Calculated properties

compound	symmetry	system	experiment	functional	remark	result
LuNiSi₃	Cmmm	-	-	PBE0	-	cell volume per atom 15.6 Å3/atom
Tl6SI4	P4/mnc	-	band gap 2.04 eV (direct)	r2SCAN0	-	theoretical minimum vertical gap between the valence and conduction bands 3.08 eV
Ba₄B₁₁O₂₀F	Cmc2₁	-	-	r2SCAN+rVV10	-	cohesive energy (E_c) 6.72 eV per atom
CdCl2-type nickel chloride	-	-	-	PBEsol	in its own antiferromagnetic order	magnetization M 0.00 μB per atom
V₂CAs MAX phase	-	-	a = 3.11, c = 11.3 Å (MAX phase)	revPBE+D3	-	unit-cell parameter a 3.043 Å; unit-cell edge length c 11.228 Å
Lu₅Ge₃	P6₃/mcm	-	formation enthalpy -745 kJ/mol (give or take 0.023, at 298 K)	B3LYP	-	E_form -0.80 eV per atom
yttrium gallium garnet	Ia3̄d	-	a = 12.273 Å	BLYP	-	unit-cell parameter a 12.531 Å
thallium selenoiodide	P4/mnc	-	a = 9.18, c = 9.68 Å	r2SCAN	-	unit-cell parameter a 9.333 Å; unit-cell edge length c 9.864 Å
Mn₂ZnAs₂	P3̄m1	-	-	MS2	in its own antiferromagnetic order	magnetization M 0.00 μB per atom
lithium metagermanate	Cmc2₁	-	-	BEEF-vdW	-	C33 132 GPa; C44 52.0 GPa; C66 38.6 GPa
Sc₃CrO₆	R3̄	-	-	PBE+U	-	E_form -3.48 eV per atom
β-cadmium tellurite	Pnma	-	-	HSE06+D3	-	theoretical minimum vertical gap between the valence and conduction bands 3.90 eV
ZnSO₄·7H₂O	P2₁2₁2₁	-	-	HSEsol	-	theoretical E_gap 6.95 eV
NiAs-type PtSn	-	-	formation enthalpy -117.2 kJ/mol, or -0.6071 eV/atom (298 K, direct calorimetry)	rev-vdW-DF2	-	E_form -0.56 eV per atom
rhombohedral Bi2Te3	R-3m	-	longitudinal speed of sound 2.8 km/s (polycrystal, 300 K, resonant ultrasound), transverse speed of sound 1.55 km/s (polycrystal, 300 K, resonant ultrasound), Debye temperature 165 K (from elastic constants, ultrasound)	PBE+D3	-	v_L 2.92 km/s; transverse acoustic velocity 1.71 km/s; θ_D 166 K
K₂Sn₂S₅	C2/c	-	-	revPBE	-	E_form -0.72 eV per atom
zinc germanate	R3̄	on the r2SCAN structure	band gap 4.68 eV	HISS	-	theoretical E_gap 5.09 eV
Pb₂V₂O₅(SeO₃)₂	P1̄	-	volume 14.04 Å³/atom (293 K, diffraction)	RPBE	it relaxed far from the starting structure	cell volume per atom 21.2 Å3/atom
FeSO4	Pnma	-	volume 11.81 Å³/atom (293 K, diffraction)	LAK	-	cell volume per atom 12.0 Å3/atom
mullite-type Bi₂Fe₄O₉	-	-	volume 13.34 Å³/atom (diffraction)	rVV10	-	cell volume per atom 13.8 Å3/atom
UO2	Fm-3m	on the r2SCAN+U structure	band gap 2.0 eV (fluorite)	HLE17	-	theoretical E_gap 0.47 eV
Ni2VGa	Fm-3m	-	-	PBE+D3	-	magnetization M 0.00 μB per atom
body-centered cubic tungsten	-	-	volume 15.85 Å³/atom (298 K, diffraction)	LAK	-	cell volume per atom 16.4 Å3/atom
FeB-type YNi	Pnma	-	-	BEEF-vdW	-	E_form -0.47 eV per atom
FeGe(OH)₆	P1	-	-	MS2	-	magnetization M 0.00 μB per atom
mercuric chloride	Pnma	-	volume 27.37 Å³/atom (diffraction)	PET-OMATPES (a learned potential that was trained on r2SCAN), at its own relaxed structure and not DFT's	-	cell volume per atom 28.4 Å3/atom
α-VIr	Cmmm	-	-	rVV10	-	magnetization M 0.00 μB per atom
MgAl2O4 spinel	Fd-3m	-	highest zone-centre phonon 782 cm⁻¹ (cubic spinel, single crystal, Raman spectroscopy)	HSE06	without LO-TO splitting	highest-frequency Γ mode without LO–TO splitting 774 1/cm
trinickel phosphide	I4̄	-	formation enthalpy -50.2 kcal/mol (298 K)	PBE	-	E_form -0.45 eV per atom
potassium chromate	Pnma	-	formation enthalpy -1403.7 kJ/mol (298 K)	HSE06	-	E_form -1.85 eV per atom
KEuPSe4	P21/m	-	volume 29.30 Å³/atom (173 K, diffraction)	r2SCAN+D4	-	cell volume per atom 28.9 Å3/atom
Fe2P-type Pt₂Ge	-	-	-	r2SCAN+D3	-	cell volume per atom 15.2 Å3/atom